Simulation summary

According to AM05, Rh (Fm-3m) (+2% biaxial strain in the (110) plane) has a volume per atom of 13.8 Å3/atom. When unstrained Rh (Fm-3m) is measured, the volume is 13.75 Å³/atom (diffraction).
According to DFT-PBEsol, Ca3Sc2O6 (I4/mmm, no. 139) has a volume per atom of 13.5 Å3/atom.
According to DFT-PBEsol, ordered Sn0.75Si0.25 (Imm2, no. 44) (at a pressure of 1 GPa) has a volume per atom of 29.9 Å3/atom.
According to DFT-HSE06, In3Al2Sb3As2 (Cm) has a volume per atom of 29.7 Å3/atom.
At the DFT-r2SCAN level, PdNi3Au3In3 (P3m1) shows a volume per atom of 17.3 Å3/atom.
According to r²SCAN+D3(BJ), Pb4H6Cl10Si4 (P-1) (-3.6% uniaxial strain along [100]) has a volume per atom of 24.9 Å3/atom.
At the rVV10 level, C10H10Cl4N2Pt (C2/m, no. 12) (at a pressure of 6 GPa) shows a volume per atom of 9.8 Å3/atom. Measurements on C10H10Cl4N2Pt (C2/m) at ambient pressure find a volume of 11.74 Å³/atom (173 K, diffraction).
At the PET-OMat-S (machine-learned potential) level, Ti2GaN MAX phase (uniaxial strain ε = +1.5% along [0001]) shows a volume per atom of 13.3 Å3/atom.
At the DFT-r2SCAN level, La2YBiTe2 (Imm2, no. 44) shows a volume per atom of 33.5 Å3/atom.
At the DFT (LDA) level, ordered SrZr0.5Ti0.5O3 (P4/mmm, no. 123) shows a volume per atom of 12.6 Å3/atom.
At the PET-OMAD-S (machine-learned potential) level, ordered Pd4Ga3Sn0.5Ge0.5 (R3, no. 146) shows a volume per atom of 15.0 Å3/atom.
According to MACE-MPA-0 (machine-learned potential), V3InN (Cmcm) has a volume per atom of 13.4 Å3/atom.
At the r²SCAN+rVV10 level, Sn2GeMgSe4 (Pm, no. 6) shows a volume per atom of 25.0 Å3/atom.
At the DFT-r2SCAN level, IrSiP (Pmn21, no. 31) (biaxial ε∥ = -0.75%, (010) plane) shows a volume per atom of 15.1 Å3/atom.
At the DFT-HSE06 level, ordered BaSe0.8Te0.2 (I4/m, no. 87) shows a volume per atom of 37.9 Å3/atom.
At the HSE12s level, TaNb2W4Cu (R-3m) shows a volume per atom of 16.1 Å3/atom.